DFT results

Calculations on HfGe2 in Cmcm (-0.5% biaxial strain in the (001) plane) with r²SCAN yield a length of lattice vector a of 3.766 Å, a lattice parameter b of 14.92 Å, a c-axis length of 3.757 Å, a ρ_calc of 10.19 g cm⁻³, an average distance from each atom to its closest neighbor of 2.664 Å and a shortest bond length from Ge to its first coordination sphere of 2.582 Å. When HfGe2 (Cmcm) is measured, a = 3.815, b = 15.004, c = 3.78 Å (diffraction, on the paper's own axes).